orthorhombic Sr₄Ag (space group Fdd2, No. 43), (010) face, 11.3 Å thick film
functional: DFT-HSE06
calculated E_gap: 0.0 eV

rhombohedral Co₃PtCu₃ (space group R3m, No. 160), (11-20) face, 6.4 Å thick film
functional: DFT-r2SCAN
calculated E_gap: 0.0 eV

rhombohedral ZrTi₆Ge₄ (space group R-3m, No. 166), (0001) face, 21.1 Å thick film
functional: DFT-HSE06
calculated E_gap: 0.0 eV

orthorhombic HfO₂ (space group Pmn2₁, No. 31), (100) face, 6.8 Å thick film
functional: DFT-HSE06
remark: doubtful: two programs disagree under PBEsol
calculated E_gap: 5.1 eV
experimental value: bulk HfO2 (P21/c): band gap = 5.9 eV

rhombohedral Ni₂CuAl₄ (space group R-3m, No. 166), (11-20) face, 10.1 Å thick film
functional: HISS
calculated E_gap: 0.0 eV

YNiGa2 (space group Cmcm)
functional: HISS
calculated E_gap: 0.0 eV

SrMg2Zn2In2 (space group R-3m), (11-20) surface, 9.2 Å film
functional: GAM
calculated E_gap: 0.0 eV

trigonal Sc₆Pb₂S (space group P-3m1, No. 164)
functional: DFT-HSE06
calculated E_gap: 0.0 eV